YZr2 (P6/mmm) was studied in PBEsol, where its total magnetic moment per atom equals 0.00 Bohr magnetons per atom.
Within HSE06, Cs3TaS4 (I-43m) is found to have a calculated energy band gap of 3.68 eV.
tetragonal Hg3IrTm4 (P4/mmm) was studied in r2SCAN, where its ΔE_f equals -0.70 eV atom⁻¹.
tetragonal I4In4SnTe (I4) was studied in r2SCAN+rVV10, where its ΔE_f equals -0.39 eV atom⁻¹.
Within r2SCAN+rVV10, rhombohedral GaZn (R-3m) is found to have a mean atomic volume of 15.8 Å3/atom.
TiAl7B4 (P-3m1) was studied in r2SCAN, where its D_calc equals 3.08 g/cm3, its decomposition energy (negative if stable) equals 80 meV per atom, its E_coh equals 4.76 eV atom⁻¹ and its Fermi-level density of states equals 0.27 per eV per atom.
monoclinic Co9Na3O18Y2 (C2/m) was studied in r2SCAN, where its D_calc equals 5.43 g/cm3, its decomposition energy (negative if stable) equals 18 meV per atom and its E_coh equals 5.10 eV atom⁻¹.
Within r2SCAN+rVV10, H2Si2O3 (P6mm) is found to have a mean atomic volume of 15.7 Å3/atom. Experimentally, H2Si2O3 (R-3) has a volume of 13.20 Å³/atom (diffraction).
tetragonal Cd2Ge2Sr (I4/mmm) was studied in PBEsol with the coupling to phonons, where its linear specific heat coefficient equals 10.14 mJ/(mol K²).
Within r2SCAN, LiYSi (P-6m2) is found to have a ΔE_f of -0.52 eV atom⁻¹.
Within r2SCAN, from the optical spectrum, cubic CdCu2Zr (Fm-3m) is found to have a plasma frequency ω_p of the free electrons of 4.33 eV.
Within r2SCAN, hexagonal AlLuPd (P-62m) is found to have a total magnetic moment per atom of 0.00 Bohr magnetons per atom.
Within r2SCAN, CaAu2Si2 (I4/mmm) is found to have a width of the photon-energy interval showing hyperbolic behaviour of 0.00 eV, a L* of 71, a lowest principal plasma energy of 5.48 eV and a localised surface plasmon Q factor (−ε_1/ε_2) for 633 nm light of 0.00.
cubic strontium dihydride (SrH2) (Fm-3m) (temperature: 300, carriers: holes, doping: 19) was studied in AMSET in r2SCAN with spin-orbit coupling, where its hole mobility at 300 K (AMSET) equals 1144 cm²/(V s), its AMSET thermopower at 300 K for 10¹⁹ cm⁻³ hole doping equals 180 μV/K and its p-type PF_max (AMSET, 300 K) equals 9.5 μW/(cm K²).
tetragonal NbO5V (P4/n) was studied in r2SCAN, where its ΔE_f equals -2.71 eV atom⁻¹.
rhombohedral Br3GaNa (R-3) was studied in r2SCAN, where its decomposition energy (negative if stable) equals 31 meV per atom.
Within r2SCAN, rhombohedral Ca2F2MnSb2Zn (R3m) is found to have a total magnetic moment per atom of 0.00 Bohr magnetons per atom.
trigonal NiSbTe (P3m1) was studied in r2SCAN, where its ΔE_f equals -0.19 eV atom⁻¹.
Within a symmetry test for piezoelectricity, NaAlS2 (C2/c) is found to have an abs(d_33) of 0.0 pC/N, a max. k_t² of 0.0 %, a piezoelectric charge coefficient d_33 along the direction of its maximum of 0.0 pC/N, a maximum longitudinal piezoelectric constant e_33 of 0.00 C/m2, a highest e31,f of a substrate-clamped film of 0.00 C/m2 and a piezoelectric voltage coefficient g_33 along the direction of its maximum of 0 mV m/N.
Within r2SCAN+rVV10, orthorhombic BaS2Zn (Cmc21) is found to have a decomposition energy (negative if stable) of 27 meV per atom.
Within r2SCAN, CsHfIO6 (P312) is found to have an ε_∞ of 2.96.
MgS (F-43m) (element: Mg) was studied in r2SCAN, where its average screening-induced shift of the magnesium 2p3/2 level equals 1.68 eV.
Within r2SCAN, tetragonal sodium technetate(VII) (NaTcO4) (I-42m) is found to have a D_calc of 3.45 g/cm3 and a decomposition energy (negative if stable) of 40 meV per atom.
Within r2SCAN+rVV10, monoclinic CsSbSe2 (P21/c) is found to have a D_calc of 4.87 g/cm3, a decomposition energy (negative if stable) of -19 meV per atom and an E_coh of 3.09 eV atom⁻¹. In the lab, it shows a density of 4.92 g/cm³ (direct density measurement).
Within r2SCAN, tetragonal MgSiZn (P4/nmm) is found to have a ΔE_f of -0.03 eV atom⁻¹.
monoclinic O6Sr2TeZn (C2/m) was studied in r2SCAN, where its low-frequency dielectric constant equals 16.9. Measurements on it find a static permittivity of 14.1 (powder).
cubic potassium tetrahydroborate (KBH4) (F-43m) was studied in HSE06, where its calculated minimum vertical gap between the valence and conduction bands equals 7.57 eV.
Within r2SCAN, rhombohedral H2Pa (R-3m) is found to have a modulus of rigidity of 8.7 GPa and a Young modulus of 25.4 GPa.
orthorhombic CdPtSi (Pnma) was studied in r2SCAN, where its D_calc equals 10.01 g/cm3, its decomposition energy (negative if stable) equals 108 meV per atom, its E_coh equals 4.17 eV atom⁻¹ and its Fermi-level density of states equals 0.39 per eV per atom.
Within r2SCAN, orthorhombic CdF4Sn (Aem2) is found to have a ΔE_f of -2.42 eV atom⁻¹.
Within r2SCAN, monoclinic trizinc diborate (Zn3(BO3)2) (C2/c) is found to have a decomposition energy (negative if stable) of 28 meV per atom.
tetragonal sodium aluminium hydride (NaAlH4) (I-4) was studied in PBEsol, where its total magnetic moment per atom equals 0.00 Bohr magnetons per atom.